According to r²SCAN+rVV10, VTa (space group R3̄m) (remark: doubtful: it includes the strain energy of another functional's geometry) has an E_form of 0.3 eV per atom. At the HSE level, cubic SnTiO₃ (space group Pm3̄m) shows a calculated smallest direct gap of 2.042 eV. At the PBE+D3(BJ) level, ZrMo₃S₈ (space group Pmm2) (biaxially strained by -2.4% in the (010) plane) (remark: doubtful: the average over energy may be far from the value at the Fermi level itself, and can even change the other way) shows a mean density of states in a window of roughly ±0.4 eV centred on EF of 0.309 states/eV per atom. According to GGA-PBEsol, titanium dioxide (space group P4₂/nmc) (remark: without LO-TO splitting) has a highest-frequency Γ mode without LO–TO splitting of 674 cm-1. Measurements on TiO2 (rutile, P42/mnm) find a highest zone-centre phonon of 826 cm⁻¹ (Raman-active B2g mode). According to r²SCAN, PdPtSi2 (space group Pmc21) (remark: doubtful: it includes the strain energy of another functional's geometry) has an E_form of -0.6 eV per atom. At the rev-vdW-DF2 level, ordered SnS₀.₅Se₀.₅ (space group Pmn2₁) shows a ρ_calc of 5.575 g/cc, a mean NN distance of 2.716 Å, a cell parameter a of 4.109 Å, a unit cell dimension b of 11.46 Å, a lattice constant c of 4.406 Å and an average of the 3 shortest interatomic distances from the Sn site of 2.745 Å. According to SCAN, trigonal lithium niobate ((0001) in-plane biaxial strain of +1.5%, no out-of-plane cell relaxation) has a mh* (harmonic average over directions) of 2.078 mₑ. At the PBE+U level, CdMnVO₄ (space group Cmcm) shows a cell parameter a of 6.069 Å, a unit cell dimension b of 9.387 Å and a lattice constant c of 6.745 Å. At the GGA-PBE level, ordered SrI₀.₂₅Br₁.₇₅ (space group Cm) (constrained to the Ca₄IBr₇ lattice) shows a calculated band-gap energy of 4.2 eV. At the PET-OMat-S (machine-learned potential) level, Ni₂CuSn (space group F4̄3m) (pressure: 2 GPa) shows a mean atomic volume of 13 Å3/atom. In experiments on Ni2CuSn (Fm-3m) at ambient pressure, the volume is 13.05 Å³/atom (diffraction). At the GGA-PBE level, B2 AuCd (space group Pm3̄m) (biaxially strained by +1.6% in the (001) plane) shows a mean density of states in a window of roughly ±0.2 eV centred on EF of 0.253 states/eV per atom, an average electron speed at the Fermi level of 14.81 10⁵ m/s, an E_strain of 1.491 meV atom⁻¹ and an average in-plane stress (tensile positive) of 0.362 GPa. According to GGA-PBEsol, Pb3Ti2SnO9 (space group Pm) (+2.25% biaxial strain in the (001) plane, other dimensions held) has a mh* (harmonic average over directions) of 0.654 mₑ, an E_strain of 10.76 meV atom⁻¹ and an average in-plane stress (tensile positive) of 5.917 GPa. According to GGA-PBE, Ag₃CdNiSe₄ (space group P4̄3m) has a cell parameter a of 6.114 Å, a ρ_calc of 5.888 g/cc and a mean NN distance of 2.566 Å. According to r²SCAN, InBPAs (space group R3m) has a bulk modulus of 84 GPa. At the HSE06@PBE level, CaSnF₆ (space group R3̄) shows a calculated smallest direct gap of 7.728 eV. According to MACE-MPA-0+D3(BJ) (machine-learned potential), ordered Hg₀.₅Zn₀.₅S (space group P6₃mc) has a bulk modulus of 66 GPa. At the WC level, Pd₅B (space group I4/mmm) (under uniaxial strain of +1.2% in the [110] direction) shows a mean density of states in a window of roughly ±0.2 eV centred on EF of 0.702 states/eV per atom. At the SevenNet-0 (machine-learned potential) level, Zr₆CuZn (space group Pm3̄) shows an E_form of -0.1 eV per atom. At the HSE level, Sc₂GaN₃ (space group I4/mmm) (under uniaxial strain of -3.6% in the [001] direction) shows a calculated band-gap energy of 1.4 eV. According to PBE+D3(BJ), Sb2SSeTe (space group R3m) (+1.5% biaxial strain in the (0001) plane) has a lowest optical phonon frequency at Γ (imaginary shown as negative) of 47.53 cm-1. At the GGA-PBE level, 15R-silicon carbide shows a mh* (harmonic average over directions) of 0.609 mₑ. Experimentally, SiC (phase not stated) has a hole mass of 1 m_e (mean value). According to SevenNet-l3i5 (machine-learned potential), LaSbAl₂O₆ (space group I4̄2m) has an E_form of -2.6 eV per atom. According to HSE, CdTiPAs (space group R3m) has a calculated smallest direct gap of 1.794 eV. At the GGA-PBEsol level, ordered W₀.₅Mo₀.₅O₃ (space group P2₁) (biaxially strained by -2% in the (001) plane) (remark: doubtful) shows a mh* (harmonic average over directions) of 1.630 mₑ.